Computed values

According to r2SCAN, tetragonal ordered Cd0.5Zn0.5O [#141] has a calculated direct band gap of 1.728 eV. At the PBEsol level, cubic K4H3F [#221] shows a formation energy from the elements of -0.85 eV atom⁻¹. According to LAK, cubic Au2S [#224] has a calculated direct band gap of 2.428 eV. According to PBE, AgSbTe2 [R-3m] has an average v_F of 7.329 10⁵ m/s. According to PBEsol, tetragonal CaRu2P2 [#139] (on the lattice of LaRu2P2) has an average nearest-neighbor distance of 2.493 Å and an average Ca-site bond length (16 nearest neighbors) of 3.265 Å. Measurements on unstrained ZnO (wurtzite, P63mc) find an electron mass of 0.28 m_e (isotropic). According to PBEsol, wurtzite ZnO [P63mc] (-1% biaxial strain in the (0001) plane) has a CBM effective mass of 0.14 m0. At the PBEsol level, NbTaW2 [P4/mmm] shows a density of states within about 0.2 eV of the Fermi energy of 0.629 states/eV per atom, an average v_F of 7.423 10⁵ m/s, an isotropic shear modulus μ (Hill approximation) of 83.54 GPa, a Hill-averaged Young's modulus of 226.4 GPa, an elastic constant C11 of 366.0 GPa and an elastic constant C12 of 219.0 GPa. Experimentally, RbI (Fm-3m) has a volume of 49.21 Å³/atom (diffraction). At the optB88-vdW level, NaCl-type RbI shows a volume of 49.4 Å3/atom. At the PET-OMat-S (machine-learned potential) level, trigonal VTa2C3 [#164] shows an isotropic shear modulus μ (Hill approximation) of 188.2 GPa, a Hill-averaged Young's modulus of 466.2 GPa, an elastic constant C11 of 536.6 GPa, an elastic constant C12 of 174.8 GPa, an elastic constant C13 of 186.9 GPa and an elastic constant C33 of 508.9 GPa. According to PBEsol, tetragonal TiTaRe2 [#99] has a formation energy from the elements of -0.21 eV atom⁻¹. At the r2SCAN level, B2 ScRu [#221] shows a room-temperature resistivity of 6.7 micro-ohm cm. According to MACE-MPA-0 (machine-learned potential), InAlO3 [R3m] (-1.2% biaxial strain in the (0001) plane) has a strain energy of 3.432 meV/atom and a mean in-plane normal stress in the tension-positive convention of -4.159 GPa.